We ran DFT-r2SCAN on DyCu₂P₂ (P3̄m1) and found that its density is 6.98 g/cm³, its energy above competing phases is -17 meV/atom and its states at Fermi level is 0.44 per eV per atom.

When InAl₂Sb₃ (Amm2) is calculated with r2SCAN+rVV10, the energy of formation is -0.15 eV/atom.

We ran DFT-r2SCAN on the (101̄2) facet of BaCaAg₄ (P6/mmm) and found that its surface energy is 0.61 J/m2.

When DyZnGa (P6₃mc) is calculated with DFT-r2SCAN, the phonon-limited resistivity at 300 K along the best direction in r2SCAN is 14.81 μΩ cm, the ratio of the highest to the lowest resistivity by direction in r2SCAN is 3.74, the phonon-limited resistivity at 77 K by Ziman's formula in r2SCAN is 3.30 μΩ cm, the rise of the phonon-limited resistivity with temperature at 300 K in r2SCAN is 0.356 % per K, the Drude lifetime of the electrons at 300 K in r2SCAN is 40.2 fs and the plasma energy in r2SCAN is 2.49 eV.

We ran r2SCAN+rVV10 on YAsO₃ (P2₁/c) and found that its largest acousto-optic figure of merit for longitudinal sound is 11.62 10⁻¹⁵ s³/kg, its largest Brillouin figure n⁷p²/ρv is 318 10⁻⁹ m² s/kg, its change of the mean refractive index with pressure is 21.03 10⁻³ per GPa and its largest stress-optic coefficient is 8.37 per TPa.

We ran r2SCAN, at 300 K with vibrations on γ-TaON and found that its volume at 300 K with vibrations by r2SCAN is 13.51 Å³ per atom. In experiments on it, the volume is 13.51 Å³/atom (diffraction).

When Hg₂CdZnSeS₃ (Cm) (bands: hse06, direction: fastest, kelvin: 300, field: 100, length: 50, deformation: 2) is calculated with ensemble Monte Carlo (on r2SCAN's valleys corrected by HSE06, with an input set by hand) (remark: with an input chosen by hand), the mean velocity of electrons over their first 50 nm at 100 kV/cm is 3.51 10⁷ cm/s and the electron mobility along the field by Monte Carlo is 850 cm²/(V s).

When NbBO₄ (I4₁/amd) (temperature: 300) is calculated with DFT-r2SCAN, the lattice thermal conductivity along c at 300 K by the Boltzmann equation in r2SCAN is 46.22 W/(m K).

We ran r2SCAN+U on MnTiGeO5 (P-1) and found that its shear modulus is 52 GPa and its Young's modulus is 135 GPa.

When OsSiS (Pmn2₁) is calculated with DFT-HSE06, the calculated band gap is 1.47 eV.

We ran Meep, on r2SCAN on AgBi₂Cu₃O₇ (P2/m) (gap: HSE06) and found that its mask's difference in best focus between two pitches is 6.2 nm and its contrast of the mask's dense lines is 99.1 %.

When Mo₂O₅Cl₂ (Cmc2₁) is calculated with DFT-r2SCAN, the net moment is 0.00 μB/atom.

We ran r2SCAN+rVV10 on the (13-1) surface of SbOCl2 (Cm) and found that its surface energy is 0.26 J/m2.

We ran DFT-r2SCAN on the (201) facet of PtSnO₄ (P2/m) (remark: may be polar) and found that its surface energy is 1.53 J/m2.

We ran DFT-r2SCAN on Sc2MoN4 (Fd-3m) and found that its volume is 12.1 Å³/atom.

When Ni₂Rh₃O₈ (R3̄m) is calculated with r2SCAN+U, the net moment is 0.23 μB/atom.

We ran DFT-r2SCAN on Zn₂Si₂As₃P (C2) and found that its lattice thermal conductivity along a at 300 K by the Boltzmann equation in r2SCAN is 19.95 W/(m K), its lattice thermal conductivity along b at 300 K by the Boltzmann equation in r2SCAN is 20.56 W/(m K), its lattice thermal conductivity along c at 300 K by the Boltzmann equation in r2SCAN is 21.06 W/(m K), its free path beyond which half of the heat is carried at 300 K by the Boltzmann equation in r2SCAN is 315.5 nm, its mean lattice thermal conductivity with one isotope of each element at 300 K by the Boltzmann equation in r2SCAN is 21.48 W/(m K) and its share of the heat-carrying phonons' scattering that is by four-phonon collisions at 300 K by the Boltzmann equation in r2SCAN is 7.4 %.

When PbS (P4/ncc) is calculated with DFT-HSE06, the calculated band gap is 1.77 eV. In experiments on PbS (phase not stated), the band gap is 0.41 eV (direct, bulk).

We ran r2SCAN, from the Fermi surface on Sc₂PSe (P4/mmm) and found that its mean plasma frequency is 4.85 eV.

When BiF₃ (P6₃/mmc) is calculated with DFT-r2SCAN, the net moment is 0.00 μB/atom.

When the (0001) facet of Ni₃In₂S₂ (R3̄m) (non-spin-polarized) is calculated with DFT-r2SCAN, the surface energy is 0.59 J/m2.

We ran DFT-r2SCAN on ScGeAsTe4 (Pnma) (temperature: 300) and found that its lattice thermal conductivity along c at 300 K by the Boltzmann equation in r2SCAN is 1.01 W/(m K).

We ran DFT-r2SCAN on Cu12ZnAl2GeS16 (I-42m) and found that its volume is 17.9 Å³/atom.

We ran harmonic phonons (r2SCAN+U, with PBEsol+U's Born charges) on CuNi₄O₅ (C2/m) and found that its lowest optical phonon at Γ (negative if imaginary) by r2SCAN+U is 81 cm⁻¹, its mean phonon frequency by r2SCAN+U is 322 cm⁻¹, its zero-point energy by r2SCAN+U is 59.9 meV per atom, its top of the phonon spectrum by r2SCAN+U is 578 cm⁻¹ and its harmonic heat capacity per volume at 298 K by r2SCAN+U is 3.61 MJ/(m³·K).